Simulation summary

PET-OMAD-S (machine-learned potential) predicts that CdHf2C (space group Cmcm) has a cell volume per atom of 16.6 Å³/atom. r²SCAN+rVV10+SOC predicts that TaZrSe2Te2 (space group P-3m1) (2 GPa) has a cell volume per atom of 24.9 Å³/atom. PET-OMat-S (machine-learned potential) predicts that Hf2CuScN4 (space group Cmcm) has a cell volume per atom of 11.6 Å³/atom. PET-OMat-S (machine-learned potential) gives HgMg3TeSe3 (space group Ima2) a cell volume per atom of 29.5 Å³/atom. r²SCAN gives Ni4AuIn (space group C2/m) a cell volume per atom of 13.1 Å³/atom. GGA-PBEsol gives Al2Ag5 (space group I4/mmm) (2.5 GPa) a cell volume per atom of 15.8 Å³/atom. Experimentally, C8H7NO2 (P21) has a volume of 9.86 Å³/atom (110 K, diffraction). HSE06+D3 gives C8H7NO2 (space group P21) a cell volume per atom of 9.7 Å³/atom. HSE06 gives Ga5Ir2Ba (space group Immm) a cell volume per atom of 20.7 Å³/atom. SevenNet-0 (machine-learned potential) gives CaAg2SiS4 (space group Pmn21) ((001) in-plane biaxial strain of -1.5%) a cell volume per atom of 23.6 Å³/atom. Experiment gives unstrained GaCo (Pm-3m) a volume of 11.92 Å³/atom (diffraction). PET-OMAD-S (machine-learned potential) gives B2 GaCo (uniaxially strained by +2.4% along [001]) a cell volume per atom of 11.5 Å³/atom. optB88-vdW gives LaPtGaSi (space group Cmcm) a cell volume per atom of 21.0 Å³/atom. SevenNet-l3i5 (machine-learned potential) gives Bi6TeO12 (space group R-3) a cell volume per atom of 15.8 Å³/atom.